Computed values

HSE06 hybrid DFT predicts that Ge3Se2 [#164] has a theoretical Eg of 0.00 eV.
r2SCAN+U gives BeVO2 [#156] a theoretical Eg of 2.49 eV.
HSE06+D3 predicts that WMoSe2S2 [#187] has a theoretical Eg of 0.95 eV. In experiments on WMoSe2S2 (alloy, P63/mmc), the optical gap is 1.74 eV (nanostructure, UV-Vis absorbance).
HSE06 hybrid DFT predicts that indium(II) sulfide (InS) [#58] has a theoretical Eg of 2.20 eV. As measured, it has a band gap of 1.9 eV (single crystal, 300 K, optical measurements).
HSE06 hybrid DFT gives ordered Ge0.75Si0.25H [#156] a theoretical Eg of 2.10 eV.
r2SCAN meta-GGA predicts that BaPt2Au [#194] has a theoretical Eg of 0.00 eV.
G0W0 with spin-orbit coupling predicts that AlGe2AsO8 [Immm] has a theoretical Eg of 4.02 eV.
r2SCAN0 predicts that Na6Ho8O12(O2)3 [P21/c] (remark: 4f levels left out) has a theoretical Eg of 6.05 eV.
r2SCAN meta-GGA predicts that Ca3La2C10 [#71] has a theoretical Eg of 0.00 eV.
HSE06 hybrid DFT gives Pd3P4S2 [#61] a theoretical Eg of 1.52 eV.
r2SCAN meta-GGA gives ZrV(BO3)2 [#148] a theoretical Eg of 1.13 eV.
r2SCAN+rVV10 gives Sr3PdO4 [#62] a theoretical Eg of 2.10 eV.
DD-r2SCANH with spin-orbit coupling predicts that Cu2BeO2 [#142] has a theoretical Eg of 3.36 eV.
r2SCAN meta-GGA predicts that NbSiAs [#129] has a theoretical Eg of 0.00 eV. As measured, NbSiAs (P4/nmm) has a band gap of 0 eV (a metal, no gap).
r2SCAN+rVV10 predicts that γ′-gallium monoselenide has a theoretical Eg of 1.29 eV. In the lab, GaSe (phase not stated) shows a band gap of 2.13 eV (0 K).
HSE06 hybrid DFT predicts that Pb2Ge3Te5 [#160] has a theoretical Eg of 1.03 eV.
r2SCAN+D4 gives astatine bromide (AtBr) [#36] a theoretical Eg of 0.88 eV.
HSE06 hybrid DFT predicts that AlBPN [#160] has a theoretical Eg of 1.56 eV.
HSE06 hybrid DFT predicts that Be2B2O5 [#4] has a theoretical Eg of 10.02 eV.
HSE06 hybrid DFT gives CaLa2Te4 [#122] a theoretical Eg of 1.83 eV.
HSE06 hybrid DFT predicts that MgZnAsBr [#164] has a theoretical Eg of 1.53 eV.
HSE06 hybrid DFT predicts that Pb2ZrO6 [#58] has a theoretical Eg of 1.74 eV.
HSE06 hybrid DFT gives Mg3BiN [#194] a theoretical Eg of 1.23 eV.
r2SCAN+rVV10 predicts that K9Na3CdBe5F24 [#146] has a theoretical Eg of 6.40 eV.